L12 FePd3 [Pm-3m], no spin
functional: LDA
density of states within about 0.4 eV of the Fermi level: 2.244 states/eV per atom

thortveitite (Sc₂Si₂O₇), at 3 GPa
functional: PBEsol
volume: 11.3 Å³ per atom
experimental value: Sc2Si2O7 (C2/m) at ambient pressure: volume = 11.47 Å³/atom (diffraction)

lithium sodium fluoride LiNa₂F₆ [P321]
functional: PBEsol
density of states within about 0.2 eV of the Fermi level: 1.740 states/eV per atom

Pb3CdSeTe3 [Cm], +1% biaxial strain in the (001) plane
functional: PET-OMat-S (machine-learned potential)
volume: 33.2 Å³ per atom

Fe4Sb5O13 [P-1], on the lattice of Fe4As5O13
functional: vdW-DF2
calculated band gap: 0.00 eV

tungsten palladium telluride WPd₅Te [P4/mmm]
functional: TM
density of states within about 0.4 eV of the Fermi level: 0.842 states/eV per atom

strontium iron oxide SrFe₂O₆ [P3̄1m]
functional: HSE06
remark: not the ground state; doubtful: it includes the strain energy of another functional's geometry
formation energy: -1.41 eV per atom

intermetallic PtBi₂ [C2/m]
functional: HSE06
formation energy: -0.30 eV per atom

platinum sulfide PtS₂ [P2₁/c]
functional: HSE06
calculated band gap: 2.41 eV
experimental value: PtS2 (P-3m1): band gap = 0.95 eV

lithium palladium selenide Li₂PdSe₂ [Cmc2₁]
functional: LDA
remark: doubtful: it includes the strain energy of another functional's geometry
formation energy: -0.86 eV per atom

Cd2Hg2S3Se [Pm], -2.25% biaxial strain in the (010) plane
functional: PBEsol
energy relative to the unstrained cell: 6.869 meV/atom
mean in-plane stress, positive in tension: -1.818 GPa

In5Al3P4Sb4 [R3m]
functional: HSEsol
calculated smallest direct gap: 0.241 eV